Simulation summary

In6S7 (indium sulfide) in No. 11, -1.6% uniaxial strain along [010] | hybrid DFT (HSE06) | calculated band gap: 0.8 eV; vs expt.: unstrained In6S7 (P21/m): band gap 0.93 eV (optical band-edge spectroscopy)
Mo2As2P in No. 44, Imm2 order with 10% unlike pairs | DFT (LDA) (remark: doubtful: it includes the strain energy of another functional's geometry) | formation energy: -0.3 eV/atom
MgRhCo2C (magnesium rhodium cobalt carbide) in No. 123, +0.75% biaxial strain in the (001) plane | DFT-PBEsol | density of states within about 0.2 eV of the Fermi level: 0.660 states/eV per atom | spin polarisation near the Fermi level: -58.46 % | largest spin moment on one atom: 0.520 μB | magnetocrystalline anisotropy (positive for an easy axis): -0.040 meV/atom | magnetocrystalline anisotropy per volume (positive for an easy axis): -0.562 MJ/m³ | orbital moment of the most magnetic element: 0.004 μB
CS2 in No. 136 | GW (G0W0@r²SCAN) | calculated band gap: 6.1 eV
CsRb2Ag3As2 (cesium rubidium silver arsenide) in No. 166, -1.5% biaxial strain in the (0001) plane | hybrid DFT (HSE06) | lattice constant a: 6.234 Å | lattice constant c: 22.25 Å | density: 5.170 g/cm³ | mean distance to the nearest neighbour: 2.979 Å | shortest distance from As to its first shell of neighbours: 2.552 Å | longest distance from As to its first shell of neighbours: 2.552 Å
Pd-Au-Ag-In compound PdAuAg2In6 in No. 3 | SCAN (remark: doubtful: the k-mesh, or the interpolation on it, may be too coarse) | density of states within about 0.2 eV of the Fermi level: 0.339 states/eV per atom
CdCN2 in No. 166 | rev-vdW-DF2 | formation energy: 0.0 eV/atom
Mg2Pb3SSe4 in R3m | PET-OMat-S (machine-learned potential) | volume: 33 Å³/atom
ZrFeSi (zirconium iron silicide) in No. 129, on the lattice of LuFeSi | DFT (r2SCAN) | bulk modulus: 104 GPa
μ-W6Fe7 | DFT (r2SCAN) (remark: doubtful) | volume: 13 Å³/atom
Co-Zn compound CoZn in No. 59 | hybrid DFT (HSE06) (remark: doubtful: it relaxed to a cell whose proportions differ from the given one's by over 8%) | net magnetic moment: 0.8 μB/atom
AlAsO4 in No. 20, on the lattice of GaAsO4 | DFT-PBEsol | shear modulus (Hill average): 22.35 GPa | Young's modulus (Hill average): 44.13 GPa | Poisson's ratio (Hill average): -0.013 | longitudinal speed of sound in a polycrystal: 3.802 km/s | transverse speed of sound in a polycrystal: 2.705 km/s